Q: What does r²SCAN+rVV10 give for TiZr2Cl6 (space group Cm)?
A: The calculated energy gap is 0.92 eV.

Q: What does r²SCAN+rVV10 give for CuAg2Tl3Te3 (space group P-62m)?
A: The calculated energy gap is 0.00 eV.

Q: What does HSE give for K3SbSe3 (space group R3c)?
A: The calculated energy gap is 3.01 eV.

Task: estimate the HSE result for Al3GaO6 (space group Pmn2_1).
Answer: calculated energy gap 5.80 eV
In experiments on Al3GaO6 (alloy, R-3c), the band gap is 7.88 eV (film, XPS energy-loss onset).

Task: estimate the HSE result for Cu2BaS2 (space group C2/m).
Answer: calculated energy gap 1.56 eV
In experiments on Cu2BaS2 (α, Pnma), the band gap is 2.3 eV.

Task: estimate the HSE06+D3 result for LuBrF2 (space group Pmmn).
Answer: calculated energy gap 5.61 eV

Task: estimate the PBE+U result for Cs2NiF5 (space group P4/mmm).
Answer: calculated energy gap 1.53 eV

Task: estimate the r²SCAN result for AuBa2N (space group P6_3/mmc).
Answer: calculated energy gap 0.83 eV

Task: estimate the HSE result for Rb2GeF6 (space group P63mc).
Answer: calculated energy gap 8.73 eV

Q: What does r²SCAN give for Sn3CuHf5 (space group P6_3/mcm)?
A: The calculated energy gap is 0.00 eV.

Q: What does HSE give for rock-salt CaTe (space group Fm-3m)?
A: The calculated energy gap is 2.29 eV.
As measured, it has an optical gap of 4.1 eV.

Task: estimate the r²SCAN+rVV10 result for PdLi2F6 (space group Pnnm).
Answer: calculated energy gap 2.50 eV

Q: What does HSE give for lithium uranate (space group Pbam)?
A: The calculated energy gap is 4.07 eV.

Task: estimate the r²SCANh result for Ti3Mg3Lu10O24 (space group P-1).
Answer: calculated energy gap 4.02 eV

Q: What does r²SCAN0 give for low kalsilite (AlKSiO4)?
A: The calculated energy gap is 7.46 eV.

Q: What does HSE give for PbB26O40 (space group C2)?
A: The calculated energy gap is 4.61 eV.

Q: What does HSE give for PdBaO2 (space group P4/mmm)?
A: The calculated energy gap is 0.00 eV.

Task: estimate the r²SCAN+rVV10 result for Na2S·5H2O (space group Cmcm).
Answer: calculated energy gap 3.95 eV

Task: estimate the HSE result for AuCuCs2Br6 (space group P4/mmm).
Answer: calculated energy gap 0.00 eV

Task: estimate the r²SCANh result for HfZr2O6 (space group Immm).
Answer: calculated energy gap 4.85 eV

Q: What does HSE give for La4O4Te3Br4 (space group P2)?
A: The calculated energy gap is 2.16 eV.

Q: What does HSE give for CoNaSi2O6 (space group C2/c)?
A: The calculated energy gap is 4.03 eV.

Task: estimate the HSE result for BeZrN2 (space group P21/c).
Answer: calculated energy gap 2.99 eV

Task: estimate the r²SCAN+rVV10 result for MnCu2Te2 (space group R-3m).
Answer: calculated energy gap 0.19 eV

Task: estimate the r²SCAN result for NpCe3O8 (space group R-3m).
Answer: calculated energy gap 0.33 eV

Task: estimate the HSE result for RbPd2Br5 (space group C2/c).
Answer: calculated energy gap 1.62 eV

Q: What does HSE give for MgRb2SiS4 (space group C2)?
A: The calculated energy gap is 4.32 eV.

Task: estimate the r²SCAN+U result for SrLu2O4 (space group Cmcm).
Answer: calculated energy gap 3.45 eV

Task: estimate the HSE result for TiAgRbF6 (space group P312).
Answer: calculated energy gap 4.66 eV

Task: estimate the r²SCANh result for double perovskite barium indium tantalate.
Answer: calculated energy gap 5.71 eV

Q: What does r²SCAN give for PdRbF6 (space group R-3)?
A: The calculated energy gap is 0.00 eV.

Q: What does HSE06+D3 give for chalcopyrite copper indium telluride?
A: The calculated energy gap is 1.21 eV.
In experiments on it, the band gap is 0.95 eV.